Calculated properties

GePb2C2Sn (space group P3m1); SCAN (remark: doubtful: it includes the strain energy of another functional's geometry); formation energy: 1.10 eV per atom
BiSe (space group Fm-3m), at 2 GPa; PBE+D4; volume: 27.2 Å³ per atom; vs experiment: BiSe (Fm-3m) at ambient pressure: volume 26.87 Å³/atom (diffraction)
AlInNAs (space group P3m1), keeping the InGaNAs lattice; DFT-PBE; density of states within about 0.2 eV of the Fermi level: 0.116 states/eV per atom
ordered Na0.5Li0.5Ta0.5Nb0.5O3 (space group R3), ε_biax = +1.2% in the (0001) plane; DFT-PBE; hole mass (harmonic mean over directions): 3.402 m_e; energy relative to the unstrained cell: 1.777 meV/atom; mean in-plane stress, positive in tension: 2.293 GPa
NiPd5Ge3 (space group Amm2), uniaxial strain ε = +1.2% along [010]; revTPSS; density of states within about 0.2 eV of the Fermi level: 0.230 states/eV per atom
PbRuBa2O6 (space group P4/mmm); DFT-PBEsol; magnetic moment: 0.28 μB per atom
MoAs (space group I4_1md); revPBE; density of states within about 0.2 eV of the Fermi level: 0.753 states/eV per atom; mean Fermi velocity: 3.213 10⁵ m/s
ZrVS4 (space group P2/m); DFT-PBE; density of states within about 0.2 eV of the Fermi level: 0.484 states/eV per atom; spin polarisation near the Fermi level: 86.68 %; largest spin moment on one atom: 1.278 μB
Pd6Ge2Si (space group P-6); PET-OMat-S (machine-learned potential); shear modulus (Hill average): 30.92 GPa; Young's modulus (Hill average): 86.62 GPa; elastic constant C11: 178.9 GPa; elastic constant C12: 121.5 GPa; elastic constant C13: 139.6 GPa; elastic constant C33: 149.1 GPa
GeZr3O8 (space group R-3m); DFT (LDA) (remark: doubtful: it includes the strain energy of another functional's geometry); formation energy: -3.37 eV per atom
Sr3HfSn2O9 (space group P4/mmm); CHGNet 0.3.0 (machine-learned potential); shear modulus (Hill average): 72.14 GPa; Young's modulus (Hill average): 187.8 GPa; elastic constant C11: 285.9 GPa; elastic constant C12: 88.76 GPa; elastic constant C13: 94.51 GPa; elastic constant C33: 291.0 GPa
Ni4Pd (space group Immm); PET-OMat-S (machine-learned potential); bulk modulus: 192 GPa